Computed values

Formula & Space group & Functional & c$_{33}$ [GPa] & c$_{44}$ [GPa] & c$_{66}$ [GPa] & measured \\
\hline
rock-salt europium(II) telluride & Fm$\bar{3}$m & HSEsol & 95.5 & 16.5 & 16.5 & C44 16.3 GPa (77.6 K) \\
cubic perovskite rubidium calcium trifluoride & - & r2SCAN+D4 & 123 & 20.9 & 20.9 & - \\
zircon-type erbium vanadate & - & SCAN & 339 & 50.4 & 20.7 & C33 313 GPa (Brillouin scattering), C44 50.1 GPa (Brillouin scattering), C66 17.7 GPa (Brillouin scattering) \\
LaCOB & Cm & HSE06+D3 & 166 & 33.4 & 50.2 & - \\
rock-salt zirconium monocarbide & - & DFT-LDA & 523 & 159 & 159 & C44 159.3 GPa (rock salt, single crystal) \\
hexagonal chromium(I) hydride & - & revPBE & 454 & 184 & 129 & - \\
Rh & Fm-3m & AM05 & 475 & 216 & 216 & C44 184 GPa (single crystal) \\
Zr3Al & Pm-3m & PBE0 & 167 & 73.1 & 73.1 & - \\
zinc aluminate spinel & Fd$\bar{3}$m & r2SCAN+D4 & 310 & 150 & 150 & C44 139 GPa (spinel, single crystal, 298 K, Brillouin scattering) \\
orthorhombic BeSiN2 & Pna21 & optB86b-vdW & 515 & 155 & 182 & - \\
trichromium dicarbide & Pnma & DFT (PBEsol) & 541 & 254 & 265 & - \\
clausthalite (lead(II) selenide) & - & rev-vdW-DF2 & 131 & 16.7 & 16.7 & C44 16 GPa (cubic) \\
cubic Laves phase lanthanum dialuminide & Fd$\bar{3}$m & LAK & 153 & 44.1 & 44.1 & - \\
B4 zinc(II) oxide & - & vdW-DF-cx & 210 & 34.5 & 37.6 & C33 210.9 GPa (single crystal, 300 K), C44 42.5 GPa (hexagonal, single crystal, 293 K), C66 43.9 GPa (wurtzite, single crystal) \\
cadmium monoantimonide & Pbca & revPBE & 57.6 & 13.0 & 17.6 & - \\
spinel-type zinc potassium cyanide & - & rev-vdW-DF2 & 26.1 & 3.0 & 3.0 & - \\
alpha-lithium iridate & - & HSE06 hybrid DFT & 187 & 45.1 & 59.8 & - \\
chalcopyrite CuGaTe2 & I-42d & OFR2 & 81.0 & 36.8 & 37.3 & - \\
chromium aluminium carbide MAX phase & P6$_3$/mmc & MS2 & 336 & 132 & 140 & - \\
stibnite antimony(III) sulfide & Pnma & rVV10 & 49.8 & 28.3 & 5.2 & - \\
CsCl-type CsI & Pm-3m & BLYP & 18.6 & 1.9 & 1.9 & C44 6.2 GPa (cesium chloride, single crystal) \\
Cr3Si-type trimolybdenum silicide & - & revTPSS & 514 & 123 & 123 & C44 130 GPa (single crystal, nanoindentation) \\
lithium azide & C2/m & revPBE & 127 & 4.7 & 8.4 & - \\
hexagonal close-packed zinc metal & - & r2SCAN+D3 & 79.8 & 52.4 & 80.0 & C33 63.5 GPa (hexagonal, single crystal, 298 K), C44 39.6 GPa (hcp (Mg type), single crystal), C66 67 GPa (hcp, single crystal, from (c11-c12)/2) \\
kosmochlor (CrNaO$_6$Si$_2$) & - & vdW-DF-cx & 270 & 65.4 & 97.8 & - \\
TiP-type molybdenum monocarbide & - & rVV10 & 440 & 142 & 168 & - \\
tetragonal trinickel phosphide & - & r2SCAN+D3 & 313 & 73.1 & 87.3 & - \\
spinel zinc thiochromite & - & optB88-vdW & 132 & 46.2 & 46.2 & - \\
C15 TaV$_2$ & - & SCAN & 256 & 25.7 & 25.7 & - \\
barium magnesium tetrafluoride & Cmc2$_1$ & PBE0 & 99.5 & 22.1 & 31.0 & - \\
rock-salt YS & Fm-3m & r2SCAN+rVV10 & 254 & 26.6 & 26.6 & C44 30 GPa \\
Al$_2$Co$_3$O$_{12}$Si$_3$ garnet & - & LAK & 318 & 92.2 & 92.2 & - \\